Calculated properties

compound	symmetry	system	experiment	method	remark	result
SnSi5C6	P3m1	+0.75% biaxial strain in the (0001) plane	-	DFT (PBE)	-	a-axis lattice constant 3.200 angstrom; c lattice constant 15.65 angstrom; crystallographic density Dx 3.962 g/cm3; mean NN distance 1.910 angstrom; d_min(C–first shell) 1.858 angstrom; distance from carbon to the furthest atom in its first coordination sphere 2.067 angstrom
Cd2HgZnS4	P3m1	-3% uniaxial strain along [11-20]	-	SevenNet-l3i5 (machine-learned potential)	-	atomic volume 24.7 Å³/atom
C	Fd-3m	at 4 GPa	C (diamond, Fd-3m) at ambient pressure: hole mass 0.75 m_e (300 K, density-of-states)	DFT (PBEsol)	-	hole effective mass mh* harmonically averaged over directions 0.340 m_e
InAlO3	R3c	-	-	SevenNet-l3i5 (machine-learned potential)	-	GH 91.93 GPa; Hill Young's modulus EH 233.1 GPa; elastic stiffness constant C11 346.6 GPa; elastic stiffness constant C12 144.8 GPa; elastic stiffness constant C13 82.42 GPa; elastic stiffness constant C33 238.8 GPa
SnSSe	P-3m1	-2.4% biaxial strain in the (0001) plane, other dimensions held	SnSSe (alloy, P-3m1): band gap 1.59 eV (nanostructure, diffuse reflectance)	DFT-LDA	-	calculated bandgap energy 0.49 eV
Al3AsSb2	P3m1	-	-	DFT (PBEsol)	-	calculated bandgap energy 0.39 eV
Ge2SbScS5	P3m1	-	-	vdW-DF-C09	-	electron effective mass 0.72 m_e
BiSbO4	Cmmm	+0.8% uniaxial strain along [010]	-	DFT (PBE)	-	min. optical phonon freq. at Γ (imag. as negative) 76.67 cm^-1; ε∞ (isotropic average) 6.410
A15 V3Si	-	-	formation enthalpy -163 kJ/mol (give or take 0.018, at 298.15 K, by fluorine combustion calorimetry)	DFT-LDA	doubtful: it includes the strain energy of another functional's geometry	ΔHf -0.48 eV/atom
Pb2HfTiO6	P4mm	+0.75% biaxial strain in the (100) plane	-	DFT (PBE)	-	crystallographic density Dx 8.716 g/cm3; mean NN distance 2.058 angstrom; d_min(O–first shell) 1.756 angstrom; distance from oxygen to the furthest atom in its first coordination sphere 2.091 angstrom; lattice strain Δd/d0 of the (100) planes -0.443 %
W3MoO12	Pmm2	+2.4% uniaxial strain along [010], other dimensions held	-	DFT (PBE)	-	mean NN distance 1.843 angstrom; d_min(O–first shell) 1.719 angstrom; distance from oxygen to the furthest atom in its first coordination sphere 1.932 angstrom
Ta3Ga2	P4/mbm	-	-	r2SCAN meta-GGA	-	average DOS within approximately ±0.2 eV of the Fermi level 0.298 states/eV per atom